We ran PET-OMat-S (machine-learned potential) on VFeO3 [R3] and found that its lowest zone-center optical phonon frequency (negative if imaginary) is 157.4 cm⁻¹. We ran PET-MAD-S 1.6 (machine-learned potential) on monoclinic Cu2InGaO4 [P2/m, No. 10] (-1% [100] uniaxial strain) and found that its lowest zone-center optical phonon frequency (negative if imaginary) is 45.32 cm⁻¹. When rhombohedral CdZnO2 [R3m, No. 160] is calculated with PBE, the lowest zone-center optical phonon frequency (negative if imaginary) is 62.81 cm⁻¹. When ZrPtPd2Ge2 [P2/m] is calculated with PET-OMAD-S (machine-learned potential), the lowest zone-center optical phonon frequency (negative if imaginary) is 20.70 cm⁻¹. We ran MACE-MPA-0 (machine-learned potential) on InAlO3 [R3c] and found that its lowest zone-center optical phonon frequency (negative if imaginary) is 139.5 cm⁻¹. We ran PBEsol on trigonal MgZn2Se3 [P3m1, No. 156] and found that its lowest zone-center optical phonon frequency (negative if imaginary) is 45.96 cm⁻¹, its average high-frequency dielectric constant is 6.456 and its zero-frequency electronic refractive index (directional average) is 2.541. We ran LAK on cubic Li2O [Fm-3m, No. 225] (remark: doubtful) and found that its lowest zone-center optical phonon frequency (negative if imaginary) is 339.4 cm⁻¹. We ran r2SCAN+D3(BJ) on C [Fd-3m] (-1% uniaxial strain along [110]) and found that its lowest zone-center optical phonon frequency (negative if imaginary) is 1330 cm⁻¹, its average high-frequency dielectric constant is 5.756 and its zero-frequency electronic refractive index (directional average) is 2.399. When unstrained C (Fd-3m) is measured, the electronic permittivity is 5.7. When unstrained C (diamond, Fd-3m) is measured, the refractive index is 2.417 (white light). We ran LDA on trigonal Cd2BeSe3 [P3m1, No. 156] (remark: doubtful) and found that its lowest zone-center optical phonon frequency (negative if imaginary) is 24.69 cm⁻¹. When L10 TiGa is calculated with PBEsol, the lowest zone-center optical phonon frequency (negative if imaginary) is 202.3 cm⁻¹. We ran PBEsol on CdMgTe2 [P3m1] (+0.8% biaxial strain in the (0001) plane) and found that its lowest zone-center optical phonon frequency (negative if imaginary) is 31.36 cm⁻¹. When tetragonal BaCuSeF [P4/nmm, No. 129] is calculated with LDA, the lowest zone-center optical phonon frequency (negative if imaginary) is 11.60 cm⁻¹. When rhombohedral Ti3Ta2Nb2N7 [R3m, No. 160] is calculated with PET-OMAD-S (machine-learned potential), the lowest zone-center optical phonon frequency (negative if imaginary) is 72.69 cm⁻¹. When hexagonal MoRuN2 [P63/mmc, No. 194] is calculated with PET-OMat-S (machine-learned potential), the lowest zone-center optical phonon frequency (negative if imaginary) is 72.67 cm⁻¹. We ran LDA on cubic Li2AgAl [Fm-3m, No. 225] (in the unit cell of Li2AgSn) and found that its lowest zone-center optical phonon frequency (negative if imaginary) is 105.8 cm⁻¹. When α-GeTe is calculated with r2SCAN, the lowest zone-center optical phonon frequency (negative if imaginary) is 105.9 cm⁻¹.